OsLiF6 (space group R-3) / BEEF-vdW / largest local magnetic moment (spin contribution) 2.222 Bohr magnetons
RbAmO2F2 (space group R-3m), +2.25% biaxial strain in the (11-20) plane / DFT-PBEsol / largest local magnetic moment (spin contribution) 3.406 Bohr magnetons / total energy per atom referenced to zero strain 3.703 meV atom⁻¹ / avg. in-plane stress (+ = tension) 1.502 GPa
Bi2MnSr (space group I-4m2), P = 3 GPa / DFT-PBEsol / largest local magnetic moment (spin contribution) 3.634 Bohr magnetons; vs observed: Bi2MnSr (I4/mmm) at ambient pressure: ordered moment 3.75 μB (single crystal, for Mn, 10 K, single-crystal neutron diffraction)
FeLaBaSbO6 (space group Cm) / DFT-HSE06 / largest local magnetic moment (spin contribution) 3.670 Bohr magnetons
LiMnIrO6 (space group P312) / DFT-HSE06 (remark: doubtful) / largest local magnetic moment (spin contribution) 2.849 Bohr magnetons
CrCdSi4O10 (space group P4/ncc), at the lattice parameters of MgCrSi4O10 / vdW-DF-cx / largest local magnetic moment (spin contribution) 3.596 Bohr magnetons
Ba2GdSbO6 (space group Fm-3m) / r2SCAN0 / largest local magnetic moment (spin contribution) 6.800 Bohr magnetons
VSrF6 (space group R-3m), antiferromagnetic order between adjacent (10-11) planes / DFT-HSE06 / largest local magnetic moment (spin contribution) 0.958 Bohr magnetons